Calculated properties

## CeLiNi [Pnma]
r2SCAN results
remark: the magnetic order is undecided
maximum local magnetic moment: 0.79 μB
saturation magnetization: 0.20 T
magnitude of the spin polarisation P at the Fermi energy: 47 %
magnetic energy difference ΔE = E_other − E_FM (lowest-energy other order): 3.9 meV per magnetic atom

## LiO6V3 [R3]
r2SCAN results
maximum local magnetic moment: 1.23 μB
saturation magnetization: 0.49 T
magnitude of the spin polarisation P at the Fermi energy: 100 %
magnetic energy difference ΔE = E_other − E_FM (lowest-energy other order): 40 meV per magnetic atom

## Cl6CsMo [R-3m]
r2SCAN results
remark: the magnetic order is undecided
maximum local magnetic moment: 0.69 μB

## Ge2Mn2Zr [I4/mmm]
r2SCAN results
maximum local magnetic moment: 2.64 μB
saturation magnetization: 0.73 T
magnitude of the spin polarisation P at the Fermi energy: 4 %
magnetic energy difference ΔE = E_other − E_FM (lowest-energy other order): 4.4 meV per magnetic atom

## L10 IrMn [P4/mmm]
PBE results
maximum local magnetic moment: 2.79 μB
saturation magnetization: 0.00 T
magnitude of the spin polarisation P at the Fermi energy: 0.0 %
magnetic energy difference ΔE = E_other − E_FM (lowest-energy other order): -377 meV per magnetic atom

## Lu4Bi3 [I-43d]
r2SCAN results
maximum local magnetic moment: 0.34 μB
saturation magnetization: 0.17 T
magnitude of the spin polarisation P at the Fermi energy: 11 %
magnetic energy difference ΔE = E_other − E_FM (lowest-energy other order): 27 meV per magnetic atom

## Cl12Mn3Tl4 [Im-3m]
r2SCAN results
maximum local magnetic moment: 3.89 μB
saturation magnetization: 0.31 T
magnitude of the spin polarisation P at the Fermi energy: 100 %
magnetic energy difference ΔE = E_other − E_FM (lowest-energy other order): 43 meV per magnetic atom

## CaEu3N2 [R3m]
r2SCAN results
remark: the magnetic order is undecided
maximum local magnetic moment: 6.66 μB
saturation magnetization: 0.00 T
magnitude of the spin polarisation P at the Fermi energy: 0.0 %
magnetic energy difference ΔE = E_other − E_FM (lowest-energy other order): -1 meV per magnetic atom

## Ba2Sb [I4/mmm]
r2SCAN results
maximum local magnetic moment: 0.05 μB
saturation magnetization: 0.02 T
magnitude of the spin polarisation P at the Fermi energy: 2 %
magnetic energy difference ΔE = E_other − E_FM (lowest-energy other order): 0.0 meV per magnetic atom

## CsCo2Se2 [I4/mmm]
r²SCAN+rVV10 results
remark: the magnetic order is undecided
maximum local magnetic moment: 2.22 μB
saturation magnetization: 0.00 T
magnitude of the spin polarisation P at the Fermi energy: 0.0 %
magnetic energy difference ΔE = E_other − E_FM (lowest-energy other order): -1 meV per magnetic atom
expt.: ordered moment 0.772 μB (single crystal, for Co, 10 K, single-crystal neutron diffraction)

## RuOCl2 [Immm]
r²SCAN+rVV10 results
maximum local magnetic moment: 0.56 μB
saturation magnetization: 0.00 T
magnetic energy difference ΔE = E_other − E_FM (lowest-energy other order): -59 meV per magnetic atom

## Fe5Co8Ga3 [Pm-3m]
r2SCAN results
maximum local magnetic moment: 3.02 μB
saturation magnetization: 1.60 T
magnitude of the spin polarisation P at the Fermi energy: 94 %
magnetic energy difference ΔE = E_other − E_FM (lowest-energy other order): 116 meV per magnetic atom